Computed values

[r2SCAN] TaSi2 (P6/mmm, No. 191): calculated band gap = 0.00 eV [experimental value: TaSi2 (P6222): band gap 0 eV (a metal, no gap)]
[HSE06@PBE] Sr3NP (Pm-3m, No. 221): calculated band gap = 1.51 eV
[PBE+D3(BJ)] AuInCl4 (R-3m, No. 166): calculated band gap = 0.98 eV
[PW91] W3S5Se, isolated sheet: calculated band gap = 1.92 eV
[PBE] HfWSe8 (P422): calculated band gap = 0.00 eV
[PBE0] Al2AsSb (R3m, No. 160), -1% biaxial strain in the (11-20) plane: calculated band gap = 1.71 eV
[HSE03] GeBiSbTe4 (I-4m2, No. 119) (remark: doubtful: the step to a band edge, which was taken from another method's bands, may not hold here): calculated band gap = 0.22 eV [experimental value: GeBiSbTe4 (trigonal, R-3m): band gap 0.2 eV]
[PBE0@PBE] Ga3InN4 (P3m1, No. 156): calculated band gap = 2.47 eV [experimental value: In0.25Ga0.75N (alloy, wurtzite, P63mc): band gap 2.71 eV (film, spectroscopic ellipsometry)]
[HSE06@PBE] Al2TaNbO8 (Cm, No. 8), +2.4% biaxial strain in the (010) plane, other dimensions held: calculated band gap = 5.68 eV
[PBE] K3Bi (Fm-3m), at 2 GPa: calculated band gap = 0.52 eV
[LDA] Hf2ZrGeO8 (Amm2): calculated band gap = 2.33 eV
[PBE+D3(BJ)] Sb2SeTe2 (R3m, No. 160), -0.5% uniaxial strain along [1-100]: calculated band gap = 0.19 eV [experimental value: unstrained Sb2SeTe2 (alloy, R-3m): band gap 0.42 eV (98 K, FTIR)]